DFT results

[PBE0] Sr2AsBr [R-3m, No. 166], biaxially strained by +2.4% in the (0001) plane: computed bandgap = 2.71 eV
[DFT-HSE06] Zn2OS [Pmmn, No. 59]: computed bandgap = 2.19 eV; vs experiment: ZnO0.5S0.5 (alloy): band gap 2.6 eV (film)
[DFT (LDA)] IrKSe2 [R3m, No. 160]: computed bandgap = 0.74 eV
[SCAN] GaMo2C [P-6m2, No. 187]: computed bandgap = 0.00 eV; vs experiment: GaMo2C (MAX phase): band gap 0 eV (a metal, no gap)
[DFT-PBEsol] BaZn2Si2 [P-3m1]: computed bandgap = 0.00 eV
[DFT-r2SCAN] Sn2AgTe3 [Immm, No. 71]: computed bandgap = 0.00 eV
[r2SCAN+D3(BJ)] MoW2N3 [Cm]: computed bandgap = 0.00 eV
[DFT-r2SCAN] AlCu [Cmme, No. 67], lattice fixed to that of AgAl: computed bandgap = 0.00 eV; vs experiment: unstrained AlCu (C2/m): band gap 0 eV (metallic, no gap)
[PBEsol+DMFT] Sr8RuPt3 [Pm-3m]: computed bandgap = 0.00 eV
[HSE06+D3] ScInS3 [P21/m]: computed bandgap = 2.82 eV
[DFT-HSE06] ordered In0.25Al0.75Sb [I-42m, No. 121], biaxially strained by -2% in the (100) plane: computed bandgap = 1.54 eV
[DFT (LDA)] Hf4N4SO [Cmmm]: computed bandgap = 1.23 eV
[GW (G₀W₀@PBEsol)] HfRu2In [Fm-3m]: computed bandgap = 0.00 eV
[DFT-HSE06] RuAl2 [Fddd], -0.5% biaxial strain in the (100) plane: computed bandgap = 0.63 eV; vs experiment: unstrained RuAl2 (Fddd): band gap 0.3 eV (polycrystal, 95% dense, Arrhenius fit of resistivity above 500 K)
[HSE12] Zn2Cu2Ca [I4/mmm, No. 139]: computed bandgap = 0.00 eV
[GW (G₀W₀@r2SCAN)] Na2YBiTe4 [P2/m], +1% biaxial strain in the (100) plane: computed bandgap = 2.06 eV